DFT results

With PET-MAD-S 1.6 (machine-learned potential), we obtain for Cs2Sc2Bi2S (I4/mmm) a C44 of 8.57 GPa, a ν (Hill average) of 0.191, a longitudinal sound velocity v_l (polycrystalline) of 2.782 km/s, a polycrystalline shear wave velocity of 1.720 km/s and an elastic Debye temperature θ_D of 171.7 K.
Calculations on CoPtPd2 (I-4m2, tetragonal) with EAM (force field) yield a C44 of 99.17 GPa, a ν (Hill average) of 0.373, a longitudinal sound velocity v_l (polycrystalline) of 4.938 km/s, a polycrystalline shear wave velocity of 2.223 km/s and an elastic Debye temperature θ_D of 310.9 K.
Calculations on SrPdTl (P-62m, hexagonal) with r²SCAN yield a C44 of 30.80 GPa, a ν (Hill average) of 0.321, a longitudinal sound velocity v_l (polycrystalline) of 3.116 km/s, a polycrystalline shear wave velocity of 1.599 km/s and an elastic Debye temperature θ_D of 181.3 K.
Calculations on Ag3Ni (P4/mmm, tetragonal) with EAM (force field) yield a C44 of 52.72 GPa, a ν (Hill average) of 0.353, a longitudinal sound velocity v_l (polycrystalline) of 3.988 km/s, a polycrystalline shear wave velocity of 1.900 km/s and an elastic Debye temperature θ_D of 253.1 K.
With MACE-MPA-0 (machine-learned potential), we obtain for Li7Au2 (P-31m, trigonal) a C44 of 7.52 GPa, a ν (Hill average) of 0.394, a longitudinal sound velocity v_l (polycrystalline) of 2.777 km/s, a polycrystalline shear wave velocity of 1.162 km/s and an elastic Debye temperature θ_D of 151.5 K.
With PET-OMat-S (machine-learned potential), we obtain for SrLi2Au2Al2 (R-3m, rhombohedral) a C44 of 6.26 GPa, a ν (Hill average) of 0.364, a longitudinal sound velocity v_l (polycrystalline) of 3.076 km/s, a polycrystalline shear wave velocity of 1.423 km/s and an elastic Debye temperature θ_D of 172.4 K.
Calculations on CuSn4 (P3_121, trigonal) with PET-OMat-S (machine-learned potential) yield a C44 of 12.10 GPa, a ν (Hill average) of 0.376, a longitudinal sound velocity v_l (polycrystalline) of 2.956 km/s, a polycrystalline shear wave velocity of 1.318 km/s and an elastic Debye temperature θ_D of 151.3 K.
With LDA, we obtain for Fe2PdAlC (P4/mmm, tetragonal) (remark: doubtful) a C44 of 36.12 GPa, an E_MAE (easy axis > 0) of -0.074 meV/atom, a MAE density (easy axis if positive) of -1.071 MJ/m³, an orbital magnetic moment μ_L of the most magnetic species of 0.015 Bohr magnetons, a ν (Hill average) of 0.344 and a longitudinal sound velocity v_l (polycrystalline) of 6.492 km/s.
Calculations on MoAlGe (I4mm, tetragonal) with PET-OMat-S (machine-learned potential) yield a C44 of 129.2 GPa and a ν (Hill average) of 0.317.
Calculations on Mg2LaTaO6 (R3, rhombohedral) with MACE-MPA-0 (machine-learned potential) yield a C44 of 51.48 GPa, a ν (Hill average) of 0.289, a longitudinal sound velocity v_l (polycrystalline) of 5.607 km/s, a polycrystalline shear wave velocity of 3.055 km/s and an elastic Debye temperature θ_D of 437.1 K.
With PET-MAD-S 1.6 (machine-learned potential), we obtain for In2Al3As4P (I-4m2, tetragonal) a C44 of 45.77 GPa, a ν (Hill average) of 0.272, a Vickers hardness (empirical model) of 5.294 GPa, a longitudinal sound velocity v_l (polycrystalline) of 5.069 km/s, a polycrystalline shear wave velocity of 2.838 km/s and an elastic Debye temperature θ_D of 324.0 K.
With PBEsol, we obtain for HgSe (R3m, rhombohedral) a C44 of 11.89 GPa, a ν (Hill average) of 0.374, a longitudinal sound velocity v_l (polycrystalline) of 2.958 km/s, a polycrystalline shear wave velocity of 1.327 km/s and an elastic Debye temperature θ_D of 145.0 K. As measured, HgSe (F-43m) has a Poisson's ratio of 0.361 (isotropic average of measured elastic constants) and a Debye temperature of 151 K (from elastic constants, 10 MHz pulse-echo elastic constants).
With MACE-MPA-0 (machine-learned potential), we obtain for YIr2In (P6_3/mmc, hexagonal) a C44 of 52.11 GPa, a ν (Hill average) of 0.358, a longitudinal sound velocity v_l (polycrystalline) of 3.888 km/s, a polycrystalline shear wave velocity of 1.827 km/s and an elastic Debye temperature θ_D of 225.5 K.
Calculations on Ta6FeP2 (P-62m) with MACE-MPA-0 (machine-learned potential) yield a C44 of 91.35 GPa, a ν (Hill average) of 0.354, a longitudinal sound velocity v_l (polycrystalline) of 4.843 km/s, a polycrystalline shear wave velocity of 2.303 km/s and an elastic Debye temperature θ_D of 309.6 K.
With SevenNet-l3i5 (machine-learned potential), we obtain for ZrMn6GaPb5 (P-6m2, hexagonal) (remark: not the ground state) a C44 of 22.78 GPa, a ν (Hill average) of 0.283, a longitudinal sound velocity v_l (polycrystalline) of 3.314 km/s, a polycrystalline shear wave velocity of 1.825 km/s and an elastic Debye temperature θ_D of 226.8 K.
With PBEsol, we obtain for Rb2RuF6 (P-3m1) (on the lattice of Cs2RuF6) a C44 of -0.46 GPa and a maximum spin magnetic moment on a single atom of 1.266 Bohr magnetons.
Calculations on Pt3Ag2Cu2 (I4mm, tetragonal) with SevenNet-0 (machine-learned potential) yield a C44 of 72.55 GPa, a ν (Hill average) of 0.365, a longitudinal sound velocity v_l (polycrystalline) of 3.839 km/s, a polycrystalline shear wave velocity of 1.768 km/s and an elastic Debye temperature θ_D of 241.2 K.
Calculations on Li2Nb2Se3S (P3m1) with PET-OMAD-S (machine-learned potential) yield a C44 of 40.23 GPa, a ν (Hill average) of 0.240, a longitudinal sound velocity v_l (polycrystalline) of 4.769 km/s, a polycrystalline shear wave velocity of 2.791 km/s and an elastic Debye temperature θ_D of 357.8 K.
Calculations on Ta2TiGe3C6 (P3m1) with MACE-MPA-0 (machine-learned potential) yield a C44 of 47.34 GPa, a ν (Hill average) of 0.328, a longitudinal sound velocity v_l (polycrystalline) of 5.960 km/s, a polycrystalline shear wave velocity of 3.014 km/s and an elastic Debye temperature θ_D of 428.6 K.
Calculations on antiperovskite Co4N with r²SCAN yield a C44 of 40.23 GPa, a maximum spin magnetic moment on a single atom of 2.087 Bohr magnetons, a ν (Hill average) of 0.363, a longitudinal sound velocity v_l (polycrystalline) of 6.317 km/s, a polycrystalline shear wave velocity of 2.933 km/s and an elastic Debye temperature θ_D of 453.5 K. In experiments on Co4N (Pm-3m), the ordered moment is 1.43 μB (film, for Co, 300 K, XMCD).
With PBEsol, we obtain for Sc5Ag4Cd (P4/mmm, tetragonal) a C44 of 51.71 GPa, a ν (Hill average) of 0.325, a longitudinal sound velocity v_l (polycrystalline) of 4.553 km/s, a polycrystalline shear wave velocity of 2.318 km/s and an elastic Debye temperature θ_D of 286.2 K.
Calculations on NaMnAs (P4/nmm, tetragonal) (pressure: 4.5 GPa) with PET-OMat-S (machine-learned potential) yield a C44 of 27.98 GPa, a ν (Hill average) of 0.285, a longitudinal sound velocity v_l (polycrystalline) of 4.579 km/s, a polycrystalline shear wave velocity of 2.513 km/s and an elastic Debye temperature θ_D of 324.8 K.
Calculations on ScZrTaO6 (P4_2nm, tetragonal) with MACE-MPA-0 (machine-learned potential) yield a C44 of 86.31 GPa, a ν (Hill average) of 0.298, a longitudinal sound velocity v_l (polycrystalline) of 7.173 km/s, a polycrystalline shear wave velocity of 3.846 km/s and an elastic Debye temperature θ_D of 549.9 K.
Calculations on Ti2PbN (R-3m) with PET-MAD-S 1.6 (machine-learned potential) yield a C44 of 42.12 GPa, a ν (Hill average) of 0.320, a longitudinal sound velocity v_l (polycrystalline) of 4.479 km/s, a polycrystalline shear wave velocity of 2.306 km/s and an elastic Debye temperature θ_D of 309.3 K.
With MACE-MPA-0 (machine-learned potential), we obtain for Cd3Zn2SSe4 (R3m, rhombohedral) a C44 of 13.60 GPa, a ν (Hill average) of 0.345, a longitudinal sound velocity v_l (polycrystalline) of 3.701 km/s, a polycrystalline shear wave velocity of 1.802 km/s and an elastic Debye temperature θ_D of 201.5 K.
Calculations on LiAgSi2 (P-6m2, hexagonal) with PBEsol yield a C44 of -3.28 GPa.
With MACE-MPA-0 (machine-learned potential), we obtain for In4GaN5 (R-3m) a C44 of 88.35 GPa, a ν (Hill average) of 0.287, a longitudinal sound velocity v_l (polycrystalline) of 6.030 km/s, a polycrystalline shear wave velocity of 3.293 km/s and an elastic Debye temperature θ_D of 473.6 K.
Calculations on TlNiAlF6 (P312, trigonal) with PBEsol yield a C44 of 13.28 GPa, a maximum spin magnetic moment on a single atom of 1.690 Bohr magnetons, a ν (Hill average) of 0.334, a longitudinal sound velocity v_l (polycrystalline) of 3.771 km/s, a polycrystalline shear wave velocity of 1.882 km/s and an elastic Debye temperature θ_D of 253.6 K.
Calculations on AgSmS2 (R-3m, rhombohedral) with MACE-MPA-0 (machine-learned potential) yield a C44 of 7.68 GPa, a ν (Hill average) of 0.377, a longitudinal sound velocity v_l (polycrystalline) of 3.594 km/s, a polycrystalline shear wave velocity of 1.600 km/s and an elastic Debye temperature θ_D of 190.8 K.
With PET-OMat-S (machine-learned potential), we obtain for Ta5Cr4Mo (P4/mmm, tetragonal) (with the lattice vectors of Ta5W4Mo) a C44 of 27.09 GPa, a ν (Hill average) of 0.375, a longitudinal sound velocity v_l (polycrystalline) of 4.111 km/s, a polycrystalline shear wave velocity of 1.839 km/s and an elastic Debye temperature θ_D of 240.1 K.
Calculations on ZrWCSi (R3m) with MACE-MPA-0 (machine-learned potential) yield a C44 of 60.15 GPa, a ν (Hill average) of 0.303, a longitudinal sound velocity v_l (polycrystalline) of 4.728 km/s, a polycrystalline shear wave velocity of 2.514 km/s and an elastic Debye temperature θ_D of 345.1 K.
Calculations on CaPdRuGe2 (I-4m2, tetragonal) with MACE-MPA-0 (machine-learned potential) yield a C44 of 38.36 GPa, a ν (Hill average) of 0.321, a longitudinal sound velocity v_l (polycrystalline) of 4.522 km/s, a polycrystalline shear wave velocity of 2.322 km/s and an elastic Debye temperature θ_D of 291.8 K.